{"formula": "alpha-V₂Mg₂O₇", "xc": "strained cells' levels (r²SCAN, without spin-orbit coupling)", "electron deformation potential [eV]": 0.3}
{"formula": "Ga₃AgAs₂Se₂", "sg": "P-4m2", "xc": "r²SCAN+rVV10", "Debye sound velocity [km/s]": 2.47, "maximum speed of sound in any direction [km/s]": 4.63, "minimum sound velocity over all directions [km/s]": 1.88, "longitudinal acoustic impedance of the polycrystalline aggregate [MRayl]": 23.8, "κ_min (Cahill, 300 K) [W m⁻¹ K⁻¹]": 0.56}
{"formula": "hexagonal close-packed Mg", "xc": "r2SCAN", "atomic volume [Å³/atom]": 22, "observed": "volume 23.24 Å³/atom (diffraction)"}
{"formula": "ScCrBr6", "sg": "P-31c", "xc": "r²SCAN+U+rVV10", "shear modulus μ [GPa]": 10, "elastic modulus (E) [GPa]": 25}
{"formula": "Cd₅Se₄S", "sg": "P3m1", "xc": "r²SCAN+rVV10", "largest eigenvalue of κ_lat (r2SCAN, phonon BTE, T = 300 K) [W m⁻¹ K⁻¹]": 4.78}
{"formula": "Zn₄HgS₅", "sg": "R3m", "xc": "Boltzmann equation in r²SCAN+rVV10", "off-diagonal share of the lattice thermal conductivity at room temperature from r2SCAN Boltzmann transport [%]": 4.75, "ratio of maximum to minimum directional lattice thermal conductivity at room temperature from the Boltzmann transport equation with the r2SCAN functional": 4.60, "minimum over directions of the lattice thermal conductivity κl at room temperature from r2SCAN Boltzmann transport [W m⁻¹ K⁻¹]": 0.86, "average frequency-normalised phonon linewidth at room temperature (Boltzmann transport, r2SCAN) [%]": 4.12, "directionally averaged lattice thermal conductivity κL at room temperature from the r2SCAN phonon BTE [W m⁻¹ K⁻¹]": 2.93}
{"formula": "chalcopyrite AlCuTe₂", "case": "temperature: 900, bands: hse06, doping: 19", "xc": "r²SCAN's bands fitted to HSE06's (with spin-orbit coupling)", "signed HSE06+SOC energy gap of the underlying bands (negative = overlap) [eV]": 2.02}
{"formula": "AlIn₂P₃", "sg": "I-4m2", "xc": "r2SCAN", "lattice thermal conductivity κa at room temperature from r2SCAN BTE calculations [W m⁻¹ K⁻¹]": 38.30, "lattice contribution to the thermal conductivity along b at room temperature (Boltzmann transport, r2SCAN meta-GGA) [W m⁻¹ K⁻¹]": 38.30, "lattice thermal conductivity κL in the c direction at room temperature from the phonon BTE with the r2SCAN functional [W m⁻¹ K⁻¹]": 26.49, "r2SCAN BTE mean free path Λ50 at 50% thermal conductivity accumulation at room temperature [nm]": 536.2, "isotropic average of the lattice thermal conductivity tensor at room temperature without isotopic disorder (phonon Boltzmann equation, r2SCAN meta-GGA) [W m⁻¹ K⁻¹]": 34.46, "τ_4ph⁻¹/τ_tot⁻¹ for heat-carrying modes (r2SCAN-BTE, T = 300 K) [%]": 10.9}
{"formula": "Mo2Te3Se", "sg": "P3m1", "xc": "r²SCAN's bands fitted to HSE06's (with spin-orbit coupling)", "HSE06 band gap of the underlying bands, including spin–orbit coupling [eV]": 0.76}
{"formula": "Al₂GaK₄Si₃O₁₂Br", "sg": "Cc", "case": "(010) surface plane", "xc": "r2SCAN", "remark": "may be polar", "surface energy σ [J m⁻²]": 1.4}
{"formula": "tusionite (MnSnB₂O₆)", "xc": "r²SCAN+U", "compression modulus [GPa]": 153}
{"formula": "HgAgS", "sg": "C2/m", "xc": "HSE06", "atomic volume [Å³/atom]": 26}